First-principles data

Crystal, Space group, experimental value, Functional, Result
hexagonal CrN₂Nb, P6₃/mmc, -, r²SCAN, maximum atomic magnetic moment μ_max 2.35 Bohr magnetons; saturation magnetization 0.00 T; min(E_non-FM) − EFM -29 meV per magnetic atom
monoclinic gallium oxide (Ga₂O₃), Cc, -, r²SCAN, hydrostatic piezoelectric strain constant 2.9 pC/N; maximum shear piezoelectric coefficient 14.7 pC/N; maximum thickness-shear electromechanical coupling coefficient k² 5.9 %
tetragonal BeI₄Zn, I-4, -, HSE, calculated Eg 4.31 eV
monoclinic O₁₃Rb₂W₃Y₂, C2/c, -, r²SCAN, total (electronic + ionic) dielectric constant 6.7
monoclinic ClI₃Zn₂, C2, -, r2SCAN+rVV10, net magnetization 0.00 μ_B/atom
Ag2CuSbTe4, I-42m, -, r²SCAN, mean atomic volume 31.3 Å³/atom
monoclinic Be₂F₅Li, P2₁, -, r²SCAN, ρ 2.31 g/cc; energy relative to competing phases 13 meV per atom; cohesive energy per atom 5.11 eV atom⁻¹
rhombohedral AuF₂Rb, R-3m, -, r²SCAN, high-frequency relative permittivity 2.37; lowest zone-center optical phonon frequency 83 cm⁻¹; highest zone-centre vibrational frequency including the LO shift 571 cm⁻¹
rhombohedral B₂CaZn, R3m, -, r²SCAN, net magnetization 0.00 μ_B/atom
cotunnite lead fluoride, -, "refractive index 1.83 (orthorhombic, powder, average index)", "HSE06, of the electrons alone, at long wavelengths", optical birefringence 0.050; refractive index (RI) 1.781
ZrAu, Pm-3m, -, GGA-PBEsol, mean atomic volume 19.4 Å³/atom
cubic gold(I) sulfide (Au₂S), Pn-3m, -, r2SCAN+rVV10, dn_avg/dP 14.01 10⁻³ per GPa; maximum stress-optic coefficient 85.8 per TPa; maximum M2 (longitudinal acoustic mode) 26.19 10⁻¹⁵ s³/kg; largest Brillouin scattering figure of merit n⁷p²/ρv 607 10⁻⁹ m² s/kg
cubic BaH₄Zn, F-43m, -, HSE, calculated Eg 3.50 eV
hexagonal potassium arsenide (K₃As), P6₃/mmc, -, HSE, calculated Eg 0.71 eV
rhombohedral InPb₂SnTe₄, R-3m, -, GGA-PBE, mean atomic volume 33.6 Å³/atom
Li3Pd2Pt, P-6m2, -, rev-vdW-DF2, mean atomic volume 13.8 Å³/atom
hexagonal MoNi₆Ti, P-6m2, -, r²SCAN, ρ 8.96 g/cc; cohesive energy per atom 5.01 eV atom⁻¹; electronic DOS g(EF) 0.517 per eV per atom
rhombohedral AcBa₂O₆Ta, R3, -, HSE, ΔEf -3.09 eV atom⁻¹
Li4SiS4, Pnma, -, r²SCAN, mean atomic volume 18.1 Å³/atom
tetragonal As₂CaPd₂, I4/mmm, -, r2SCAN+rVV10, ΔEf -0.80 eV atom⁻¹
tetragonal Hf₃Sb, I-4, -, r²SCAN, current spin polarization (I_maj − I_min)/(I_maj + I_min) 0.0 %; minimum directional plasma frequency 1.17 eV; largest plasma energy ħω_p along any direction 1.88 eV; ρλ product 46.2 10⁻¹⁶ Ω m²; best-axis ρλ product 29.8 10⁻¹⁶ Ω m²; ρ × λ (worst-case axis) 63.6 10⁻¹⁶ Ω m²
iodide sodalite (Al₃INa₄O₁₂Si₃), -, -, r²SCAN, ρ 2.62 g/cc; energy relative to competing phases -28 meV per atom; cohesive energy per atom 5.68 eV atom⁻¹
hexagonal YPO4, P6222, "YPO4 (I41/amd): optical gap 8.55 eV (powder, 7 K, exciton peak in VUV luminescence excitation spectrum)", r²SCAN, calculated Eg 6.19 eV
monoclinic Cu₄Ga₃Nb₆, C2/m, -, r²SCAN, mean atomic volume 15.0 Å³/atom